DFT results

Ce6B2C3Br3 (P2/m)
functional: r²SCAN
volume: 22.0 Å³ per atom
experimental value: volume 22.21 Å³/atom (diffraction)

MgZrZn (I4mm, No. 107)
functional: r²SCAN
mean Bader charge (Mg): 1.32 e
mean Bader charge (Zr): 0.05 e
mean Bader charge (Zn): -1.37 e

yttrium diselenide (P21/c, No. 14)
functional: r²SCAN
bulk over shear modulus: 1.78
longitudinal sound speed: 4.70 km/s
transverse sound speed: 2.67 km/s
mean sound speed: 2.96 km/s
Debye temperature: 309 K
minimum lattice thermal conductivity: 0.69 W/(m K)

Ca7Sn6 (Pnma, No. 62)
functional: r²SCAN
mean Bader basin volume (Ca): 16.2 Å³
mean Bader basin volume (Sn): 47.5 Å³

KPaCl6 (C2/m)
functional: HSE
computed least direct gap: 4.13 eV
computed band gap with spin-orbit coupling: 3.92 eV
computed least direct gap with spin-orbit coupling: 3.92 eV

Zr3InN (C2/m, No. 12)
functional: r²SCAN
states at the Fermi level: 0.37 per eV per atom

Rb3NaU3Se8 (C2/m, No. 12)
functional: r²SCAN+rVV10
magnetisation: 0.14 T

LiPb2MnO6 (R3, No. 146)
functional: r²SCAN
sizes of spin moments (with spin-orbit coupling, Mn): 2.34 μB
net spin moment (with spin-orbit coupling): 2.20 μB per formula unit

PdTi2S4 (Fd-3m, No. 227)
functional: r²SCAN
plasma frequency: 1.35 eV
rms Fermi velocity: 2.44 ×10⁵ m/s
resistivity times mean free path: 70.7 ×10⁻¹⁶ Ω m²

Tl3Pu2VSe6 (C2/m, No. 12)
functional: r²SCAN+rVV10
magnetic moment: 1.00 μB per atom

K4Re2OCl10 (I4/mmm, No. 139)
functional: r²SCAN+rVV10
formation energy: -1.70 eV per atom

Ag3F (Pmm2, No. 25)
functional: r²SCAN
unscreened plasma energy of free electrons: 5.64 eV
least unscreened plasma energy over polarisations: 2.31 eV
lowest plasmon: 2.88 eV
interband onset: 2.59 eV
width of clear window above plasmon: 0.00 eV
sunlight absorbed by an opaque piece: 36 %

V6FeSi (Pm-3, No. 200)
functional: r²SCAN
nearest neighbours (V–V): 2.29 Å
nearest neighbours (V–Fe): 2.59 Å
nearest neighbours (V–Si): 2.61 Å

Hf2PdPt3 (P4mm, No. 99)
functional: r²SCAN
unscreened plasma energy of free electrons: 4.44 eV
least unscreened plasma energy over polarisations: 3.79 eV
lowest plasmon: 11.55 eV
sunlight absorbed by an opaque piece: 51 %
daylight through a 10 nm film: 38 %
width of hyperbolic range: 0.00 eV

ThCo2Sn2 (P4/nmm)
functional: r²SCAN
elastic constant (C11): 161 GPa
elastic constant (C12): 68.8 GPa
elastic constant (C13): 81.9 GPa
elastic constant (C33): 145 GPa
elastic constant (C44): 34.1 GPa
elastic constant (C66): 50.9 GPa

K3Sm2HoO6 (C2/m)
functional: r²SCAN
electrons per atom (filled shells, O 2p): 5.0
band centre from the valence band top (filled shells, O 2p): -1.00 eV

struvite (NH4MgPO4·6H2O)
functional: r²SCAN
r2SCAN gap without the coupling: 5.51 eV

Hf6RuAs2 (P-62m, No. 189)
functional: r²SCAN
interband ε2 (3 eV): 15
interband ε2 (5 eV): 12

La5PtZn2 (Pbam, No. 55)
functional: r²SCAN
nearest neighbours (La–Pt): 2.84 Å
nearest neighbours (La–Zn): 3.10 Å

Ag4BiF7 (C2/m, No. 12)
functional: r²SCAN+rVV10
volume: 15.2 Å³ per atom

CaNb2S4 (Pbcm, No. 57)
functional: r²SCAN
bulk modulus: 87 GPa

FePtAu2 (P4mm)
functional: r²SCAN
sizes of spin moments (with spin-orbit coupling, Fe): 3.29 μB
sizes of spin moments (with spin-orbit coupling, Pt): 0.30 μB
net spin moment (with spin-orbit coupling): 3.52 μB per formula unit

Sr2Pd3PtAs4 (P-4m2, No. 115)
functional: r²SCAN
states at the Fermi level: 0.48 per eV per atom

In2Ga2Ge (P4/mbm, No. 127)
functional: r²SCAN
interband ε2 (0.5 eV): 275
interband ε2 (0.75 eV): 136
interband ε2 (1 eV): 73
interband ε2 (1.25 eV): 60
interband ε2 (1.5 eV): 45
interband ε2 (2 eV): 23

Ta3W2Rh (P4/mmm, No. 123)
functional: r²SCAN
reflectance (450 nm): 55 %
reflectance (550 nm): 64 %
reflectance (633 nm): 64 %
reflectance (650 nm): 64 %

Ba3CoRu2O9 (Cmcm, No. 63)
functional: r²SCAN+U
mean Bader basin volume (Ba): 21.8 Å³
mean Bader basin volume (Co): 8.7 Å³
mean Bader basin volume (Ru): 9.7 Å³
mean Bader basin volume (O): 12.3 Å³

La2SnO2S3 (Pnma, No. 62)
functional: r²SCAN
distance to the next valence band: 0.00 eV

In3Zr3TiSe8 (R-3m, No. 166)
functional: r²SCAN+rVV10
largest spin moment within a sphere: 0.91 μB

La2ZnRhO6 (R-3)
functional: r²SCAN
volume: 12.3 Å³ per atom
experimental value: La2ZnRhO6 (P21/c): volume 12.50 Å³/atom (diffraction)

CsGaAsH (P3m1, No. 156)
functional: r²SCAN+rVV10
electrons per atom (filled shells, Cs 5p): 5.9
band centre from the valence band top (filled shells, Cs 5p): -8.87 eV
electrons per atom (filled shells, Ga 4s): 1.0
band centre from the valence band top (filled shells, Ga 4s): -6.62 eV
electrons per atom (filled shells, Ga 4p): 2.0
electrons per atom (filled shells, As 4s): 1.5

La2Ag2Sn3 (Cmcm, No. 63)
functional: r²SCAN
electrons per atom (filled shells, Sn 5s): 1.4
band centre from the Fermi level (filled shells, Sn 5s): -7.78 eV
electrons per atom (filled shells, Sn 5p): 3.0
band centre from the Fermi level (filled shells, Sn 5p): -2.65 eV

BaPt5 (P6/mmm, No. 191)
functional: r²SCAN
mean interband ε2 from 800 to 2500 nm: 46